Calculated properties

## Mg(BF4)F (space group Cmc21)
r2SCAN, of the electrons alone, at long wavelengths results
birefringence: 0.009
refractive index: 1.302

## PtReB (space group R-3m)
DFT-r2SCAN results
formation energy: -0.22 eV/atom

## Ge2C (space group P42/ncm)
DFT-r2SCAN results
electronic permittivity by r2SCAN: 10.47

## CdAuLaP2 (space group P3m1)
DFT-r2SCAN results
density: 7.46 g/cm³
energy above competing phases: 15 meV/atom
cohesive energy: 3.89 eV/atom

## AlRhO3 (space group P63/mmc)
r2SCAN, of the electrons alone results
refractive index: 2.361
birefringence: 0.503

## Cs2CrF6 (space group I4/mmm)
r2SCAN+rVV10 results
formation energy: -3.08 eV/atom

## ReTe2 (space group F-43m)
r2SCAN+rVV10 results
density: 9.90 g/cm³
energy above competing phases: 138 meV/atom
cohesive energy: 4.36 eV/atom
measured: ReTe2 (orthorhombic, Pbca): density 9.712 g/cm³ (calculated from lattice constants)

## PbAs3 (space group R-3m)
r2SCAN+rVV10 results
density: 6.99 g/cm³
energy above competing phases: 8 meV/atom
cohesive energy: 3.11 eV/atom
states at Fermi level: 0.25 per eV per atom

## Nb2BCl2 (space group P-3m1)
r2SCAN+rVV10 results
spin polarisation of the current, negative for the minority spin: 0.0 %
root-mean-square Fermi velocity: 6.01 10⁵ m/s
lowest plasma frequency of any direction: 0.58 eV
resistivity times mean free path: 21.2 10⁻¹⁶ Ω m²
resistivity times mean free path, along the best axis: 14.3 10⁻¹⁶ Ω m²
resistivity times mean free path, along the worst axis: 601.3 10⁻¹⁶ Ω m²

## LiSrBi (space group Pnma)
r2SCAN+rVV10 results
volume: 28.6 Å³/atom

## Y2AsS (space group R-3m)
DFT-PBEsol results
ratio of the highest to the lowest resistivity by direction: 1.17
phonon-limited resistivity at 300 K along the best direction: 15.73 μΩ cm
resistivity at 300 K of a square wire 8 nm wide: 37.6 μΩ cm

## CaAl (space group P21/m)
DFT-r2SCAN results
formation energy: -0.26 eV/atom

## NaBiNb2O7 (space group P212121)
r2SCAN, on the structure from HSE06 results
electronic permittivity in r2SCAN: 4.23

## BaB2C2 (space group I4/mcm)
DFT-HSE06 results
calculated band gap: 0.41 eV

## Ru2LaSi2 (space group I4/mmm)
DFT-r2SCAN results
resistivity at 300 K of a square wire 8 nm wide in r2SCAN: 20.7 μΩ cm

## AgTlSe (space group F-43m)
r2SCAN+rVV10 results
magnetic moment: 0.00 μB/atom

## Ga4Ti5 (space group P63/mcm)
DFT-r2SCAN results
density: 5.98 g/cm³
energy above competing phases: 18 meV/atom
cohesive energy: 4.36 eV/atom
states at Fermi level: 0.84 per eV per atom

## GeSe (space group Cmc21)
r2SCAN+rVV10 results
density: 5.51 g/cm³
energy above competing phases: 62 meV/atom
cohesive energy: 3.56 eV/atom
measured: GeSe (Pnma): cohesive energy 642 kJ/mol (heats of formation); GeSe (orthorhombic, Pnma): density 5.6 g/cm³ (298 K)

## SnS (space group Cmc21)
r2SCAN+rVV10 results
volume: 24.9 Å³/atom
measured: SnS (Pnma): volume 24.54 Å³/atom (diffraction)

## BeZrP (space group P4/nmm)
DFT-PBEsol results
magnetic moment: 0.00 μB/atom

## PrLi2Br3 (space group R3m)
r2SCAN+rVV10 results
formation energy: -1.63 eV/atom

## BeCa2Si3N6 (space group P1)
DFT-PBE results
density: 3.24 g/cm³
energy above competing phases: 1 meV/atom
cohesive energy: 5.61 eV/atom

## BiSnRb (space group P-6m2)
r2SCAN with spin-orbit coupling results
band gap by r2SCAN with spin-orbit coupling: 0.17 eV
topological band gap by r2SCAN: 0.17 eV

## CsRuIrAs2 (space group I-4m2)
DFT-r2SCAN results
magnetic moment: 0.00 μB/atom